Simulation summary

MgNd2Ni2 [#127]; DFT (r2SCAN); average volume per atom 21.4 Å³/atom
Ba2Rh [#136], (001) surface plane, film 11.4 angstroms in thickness; DFT-PBEsol; electronic density of states near the Fermi level (within about 0.2 eV) 0.948 states/eV per atom
HfZrVS6 [#8]; r2SCAN+D3(BJ); average volume per atom 21.1 Å³/atom
Ti3Ir2NiIn2Al [#38]; DFT-PBEsol; lowest optical phonon frequency at Γ (imaginary shown as negative) 86.89 cm⁻¹
TiMnRhCo [#216]; BEEF-vdW; electronic density of states near the Fermi level (within about 0.2 eV) 0.446 states/eV per atom; avg. Fermi velocity v_F 3.088 10⁵ m/s; spin polarisation near the Fermi level 25.27 %; maximum spin magnetic moment on a single atom 3.452 Bohr magnetons
Cr2AgS4 [#141]; DFT-PBEsol; a 7.057 angstrom; lattice parameter c 9.966 angstrom
Hf2ZrN [#65], (100) surface plane, film 9.6 angstroms in thickness; r2SCAN+SOC; workfunction 4.13 eV
Ta2Si [#62], cobalt-for-tantalum substitution (CoTa) (10-fold site), 1 of 16 replaced; DFT (r2SCAN); electronic density of states near the Fermi level (within about 0.4 eV) 0.405 states/eV per atom; spin polarisation near the Fermi level -7.66 %; total spin moment m_s of the cell 2.197 Bohr magnetons; maximum spin magnetic moment on a single atom 1.639 Bohr magnetons
CaY2Au2CuIn3 [#8], platinum-for-gold substitution (PtAu), 1 of 6 replaced; r2SCAN+SOC (remark: doubtful: it includes the strain energy of another functional's geometry); substitution energy E_sub -0.55 eV
Mg2LaPt [#63], indium-for-magnesium substitution (InMg), 1 of 12 replaced; DFT (LDA) (remark: doubtful: it includes the strain energy of another functional's geometry); substitution energy E_sub -0.48 eV
delafossite CuGaO2, mercury-for-gallium substitution (HgGa), x_Hg = 25%; LDA+U; calculated widest band gap in the vicinity of the Fermi level 0.727 eV; calculated gap between the highest occupied and lowest unoccupied levels 0.000 eV [expt.: undoped CuGaO2 (R-3m): band gap = 2.55 eV (powder, optical absorption)]
Cs4Sb2O5 [Cm], neutral Sb vacancy (site 2 of 2), 44-atom cell, from the pure elements; AM05 (remark: doubtful: it includes the strain energy of another functional's geometry); formation energy 6.84 eV
CdSnPSb [#1], gallium-for-tin substitution (GaSn), 1 of 10 replaced; rev-vdW-DF2; calculated gap between the highest occupied and lowest unoccupied levels 0.000 eV
Hf4MnFe3 [#123], (110) surface plane, film 11.0 angstroms in thickness; DFT (LDA) (remark: doubtful: it includes the strain energy of another functional's geometry); surface energy σ 2.83 J/m²
La3Ga3Al8 [Immm], Hg substituting for Ga (10-fold site), 1 in 9; MACE-MPA-0 (machine-learned potential); substitution energy E_sub 0.19 eV
Fe2Ni5 [#166]; MACE-MPA-0 (machine-learned potential); formation energy from the elements 0.01 eV/atom
Ti3Sn6S6P2Se10 [Cm], middle pair; HSE06+D3(BJ) (remark: doubtful: it includes the strain energy of another functional's geometry); pair binding energy (negative = bound) -0.396 eV
CrAl12, film, in (001) orientation,, slab thickness of about 8 Å; DFT-PBEsol (remark: doubtful); electronic density of states near the Fermi level (within about 0.2 eV) 0.436 states/eV per atom
Fe2ZnAl [#119], (100) surface plane, film 3.6 angstroms in thickness; DFT-PBEsol; workfunction 3.69 eV
Sc2Cu2Sn [#65], (110) surface plane, film 7.9 angstroms in thickness; HISS; electronic density of states near the Fermi level (within about 0.2 eV) 0.522 states/eV per atom
La2PtAl3 [#166], neutral nitrogen at an interstitial site (N_i), 24-atom cell, chemical potentials of the pure elements; hybrid DFT (HSE06) (remark: doubtful: it includes the strain energy of another functional's geometry); formation energy -0.62 eV
Na2MgIrO4 [#10]; DFT-PBEsol; electronic density of states near the Fermi level (within about 0.4 eV) 0.454 states/eV per atom; spin polarisation near the Fermi level -20.63 %; G_H 66.02 GPa; VRH-averaged elastic modulus E 165.6 GPa; maximum spin magnetic moment on a single atom 0.323 Bohr magnetons; polycrystalline Poisson's ratio ν (Hill average) 0.254
V4AgTe8 [#119], neutral silver antisite on the tellurium site (Ag_Te) (4-fold site), calculated in a cell of 26 atoms; DFT-PBEsol; electronic density of states near the Fermi level (within about 0.4 eV) 0.588 states/eV per atom; spin polarisation near the Fermi level 15.68 %; total spin moment m_s of the cell 12.08 Bohr magnetons; maximum spin magnetic moment on a single atom 1.617 Bohr magnetons
Au2Cu4Sn3Bi3 [#156]; HSE12; electronic density of states near the Fermi level (within about 0.4 eV) 0.357 states/eV per atom
Cu8Al [#139]; WC; electronic density of states near the Fermi level (within about 0.2 eV) 0.324 states/eV per atom
CaLaRh4In2 [#187], neutral lanthanum antisite on the indium site (LaIn), 32-atom cell, chemical potentials of the pure elements; MS-B86bl (remark: doubtful: it includes the strain energy of another functional's geometry); formation energy -0.55 eV
GeSb2Te4 [#55], freestanding sheet, N = 2 layers; r2SCAN+rVV10; mean NN distance 2.832 angstrom; geometric thickness (center to center of the outermost atoms) 12.68 angstrom; average spacing between adjacent layers 7.047 angstrom
Ca6ZnGa [I4/mmm], neutral Zn vacancy, 32-atom cell; DFT-PBEsol (remark: doubtful: it relaxed to a cell whose proportions differ from the given one's by over 8%); electronic density of states near the Fermi level (within about 0.4 eV) 0.904 states/eV per atom
VRu3 [P63/mmc], (0001) surface, 4.2 Å film; DFT (r2SCAN); mean NN distance 2.424 angstrom; slab thickness between the outermost nuclei 2.001 angstrom; shortest interatomic distance d_min 2.424 angstrom
Ta3B2 [#127]; hybrid DFT (HSE06); electronic density of states near the Fermi level (within about 0.4 eV) 0.216 states/eV per atom
Ba2Ti2Fe2As4O [#69], phosphorus-for-arsenic substitution (PAs) (next to 4 Ti), 1 of 12 replaced; DFT-PBEsol; electronic density of states near the Fermi level (within about 0.4 eV) 0.667 states/eV per atom
SrSiV2O8 [#147], (10-10) surface plane, film 4.6 angstroms in thickness; DFT (r2SCAN); surface energy σ 0.89 J/m²